Calculated properties

GGA-PBEsol predicts that beryllium in P63/mmc ((0001) plane strained biaxially by -1.6%) has a volume of 8 Å³/atom. When unstrained Be (P63/mmc) is measured, the volume is 8.11 Å³/atom (diffraction). GGA-PBEsol predicts that a 2D form of ZrTiTe4 (in-plane εxx = εyy = -1.5%) has a mean distance to the nearest neighbour of 2.777 Å, a height between the outermost atoms of 3.672 Å, a shortest distance from Te to its first shell of neighbours of 2.759 Å and a longest distance from Te to its first shell of neighbours of 2.850 Å. HSE06@PBE gives Li2SrSiO4 in P3121 (at 10 GPa) a computed smallest direct gap of 7.129 eV. RPBE+SOC predicts that rock-salt stannous telluride has a computed smallest direct gap of 0.224 eV. Experimentally, it has a band gap of 0.3 eV (0 K). SevenNet-l3i5 (machine-learned potential) predicts that Nb3Ta3PtAl in R3 has an elastic constant C44 of 56.85 GPa, a Poisson's ratio (Hill average) of 0.387, a longitudinal speed of sound in a polycrystal of 4.556 km/s, a transverse speed of sound in a polycrystal of 1.954 km/s and an elastic Debye temperature of 252.6 K. GGA-PBEsol gives WPbO4 in Pnna (remark: doubtful) a hole mass (harmonic mean over directions) of 2.911 m_e. MACE-MPA-0 (machine-learned potential) gives Cs2AgAlF6 in Fm-3m a longitudinal speed of sound in a polycrystal of 3.321 km/s, a transverse speed of sound in a polycrystal of 1.440 km/s and an elastic Debye temperature of 187.1 K. r2SCAN+rVV10 gives ScTaO4 in I-4m2 (remark: doubtful: it includes the strain energy of another functional's geometry) a formation energy of -3.5 eV/atom. MACE-MPA-0 (machine-learned potential) gives YSc2InN4 in I4/mmm a formation energy of -1.3 eV/atom. HSE06@PBE gives SnPbBr4 in P2/m (+3.6% shear, axes [010] and [001]) a computed band gap of 2.7 eV. GGA-PBE predicts that ZrTiN2 in P4/mmm has a density of states within about 0.2 eV of the Fermi level of 0.433 states/eV per atom, a mean Fermi velocity of 7.032 10⁵ m/s and an energy relative to the P2/m structure of 22.70 meV/atom. GGA-PBEsol gives CaLaFeTiO6 in F-43m (remark: doubtful) a volume of 11 Å³/atom. EAM (force field) gives Fe6Co in C2/m a volume of 12 Å³/atom. revPBE predicts that B2 ErZn in Pm-3m (remark: doubtful) has a density of states within about 0.2 eV of the Fermi level of 7.957 states/eV per atom, a mean Fermi velocity of 0.481 10⁵ m/s and a spin polarisation near the Fermi level of -92.36 %. GGA-PBEsol predicts that PbHF in F-43m (remark: without LO-TO splitting) has a highest zone-center phonon frequency of 637 cm-1. GGA-PBEsol predicts that rutile GeO2 in P42/mnm (+1% biaxial strain in the (001) plane) has an energy relative to the unstrained cell of 1.859 meV/atom and a mean in-plane stress, positive in tension of 3.459 GPa. rVV10 gives gray elemental selenium ((0001) plane strained biaxially by +2%) a volume of 28 Å³/atom. Experiment gives unstrained Se (P3221) a volume of 27.10 Å³/atom (diffraction). r²SCAN predicts that Ga6PAs3Sb2 in P3m1 has a density of states within about 0.4 eV of the Fermi level of 0.398 states/eV per atom. EAM (force field) gives WMo3 in Cmmm a lowest optical phonon at the zone centre (negative if imaginary) of 100.2 cm⁻¹. GGA-PBEsol gives NbSn2 in Fddd (uniaxial strain ∥ [001]: -2.4%) a volume of 22 Å³/atom. In the lab, unstrained NbSn2 (Fddd) shows a volume of 22.19 Å³/atom (diffraction). r²SCAN gives Ca2YInSe5 in Cmc21 a hole mass (harmonic mean over directions) of 0.776 m_e. SevenNet-0 (machine-learned potential) gives HfTa2W4N7 in C2/m a volume of 11 Å³/atom. PBE+D3 predicts that Ba3Pb2 in P43212 (on the lattice of Ba3Sn2) has a computed band gap of 0.4 eV. GGA-PBEsol gives ZrSiC2 in P63mc a volume of 13 Å³/atom.